{"formula": "cubic Cr1 S2", "sg": "Fd-3m", "xc": "DFT (PBEsol)", "volume [Å³/atom]": 17}
{"formula": "rhombohedral AgSbTe2", "xc": "MACE-MPA-0 (machine-learned potential)", "volume [Å³/atom]": 29, "observed": "AgSbTe2 (P4/mmm): volume = 27.91 Å³/atom (293 K, diffraction)"}
{"formula": "hexagonal ordered Hf0.5Zr0.5Ni3", "sg": "P-6m2", "case": "+2% uniaxial deformation along [11-20]", "xc": "DFT (PBE)", "volume [Å³/atom]": 13}
{"formula": "rhombohedral As1 B4 P2 Sb1", "sg": "R3m", "xc": "SevenNet-l3i5 (machine-learned potential)", "volume [Å³/atom]": 14}
{"formula": "cubic Ca3 N1 Sb1", "sg": "Pm-3m", "case": "-2% uniaxial deformation along [110]", "xc": "DFT (PBEsol)", "volume [Å³/atom]": 22, "observed": "unstrained Ca3 N1 Sb1 (Pm-3m): volume = 22.87 Å³/atom (diffraction)"}
{"formula": "rhombohedral Al5 Nb1", "sg": "R-3c", "xc": "DFT (PBEsol)", "volume [Å³/atom]": 16}
{"formula": "cubic Co3 Fe4 O12 Y1", "sg": "Im-3", "xc": "PBE+U", "volume [Å³/atom]": 10}
{"formula": "cubic C1 Li1 Ni3", "sg": "Pm-3m", "xc": "PET-OMat-S (machine-learned potential)", "volume [Å³/atom]": 10}
{"formula": "monoclinic Hf2 N8 Ti3 Zr3", "sg": "P2/m", "case": "(001) plane strained biaxially by -1.5%", "xc": "SevenNet-l3i5 (machine-learned potential)", "volume [Å³/atom]": 11}
{"formula": "cubic Bi1 Co2 Ti1", "sg": "Fm-3m", "xc": "r2SCAN meta-GGA", "remark": "doubtful", "volume [Å³/atom]": 15}
{"formula": "monoclinic O8 Si2 Sn1 Zr1", "sg": "Pm", "xc": "SevenNet-l3i5 (machine-learned potential)", "volume [Å³/atom]": 18}
{"formula": "trigonal Mg1 Te3 Zn2", "sg": "P3m1", "xc": "rSCAN", "volume [Å³/atom]": 30}
{"formula": "monoclinic As1 B1 Cr1 Ni1", "sg": "Pm", "case": "P = 6 GPa", "xc": "DFT (PBEsol)", "volume [Å³/atom]": 11}
{"formula": "AgInS2", "sg": "R-3m", "xc": "DFT-LDA", "volume [Å³/atom]": 19, "observed": "volume = 19.76 Å³/atom (diffraction)"}
{"formula": "tetragonal Ga1 Ge1", "sg": "I-4m2", "xc": "r2SCAN meta-GGA", "volume [Å³/atom]": 18}
{"formula": "L12 MnNi3", "sg": "Pm-3m", "xc": "DFT (PBE)", "volume [Å³/atom]": 11, "observed": "volume = 11.60 Å³/atom (diffraction)"}
{"formula": "LiRhPdBi", "sg": "F-43m", "xc": "DFT (PBEsol)", "volume [Å³/atom]": 16}
{"formula": "orthorhombic Cu2 Ge1 Mn2 Sb1", "sg": "Pmm2", "case": "(100) plane strained biaxially by +1%", "xc": "PET-OMat-S (machine-learned potential)", "volume [Å³/atom]": 16}
{"formula": "cubic Ag1 Cl6 Cs1 K1 La1", "sg": "F-43m", "xc": "DFT (PBE)", "volume [Å³/atom]": 34}
{"formula": "zinc-blende ZnS", "sg": "F-43m", "xc": "PET-OMat-S (machine-learned potential)", "volume [Å³/atom]": 20, "observed": "volume = 19.84 Å³/atom (diffraction)"}
{"formula": "monoclinic Nb2 Ni1 O8 Sn1", "sg": "C2/m", "xc": "DFT (PBE)", "volume [Å³/atom]": 14}
{"formula": "orthorhombic S2 Zr1", "sg": "Pca21", "case": "-0.75% uniaxial deformation along [100]", "xc": "PET-OMAD-S (machine-learned potential)", "volume [Å³/atom]": 19}
{"formula": "monoclinic Si4 Ti3 W1", "sg": "Pm", "xc": "PET-OMAD-S (machine-learned potential)", "volume [Å³/atom]": 14}
{"formula": "orthorhombic O3 Sr1 Ti1", "sg": "Amm2", "xc": "DFT (PBE)", "volume [Å³/atom]": 12, "observed": "O3 Sr1 Ti1 (Pm-3m): volume = 11.91 Å³/atom (diffraction)"}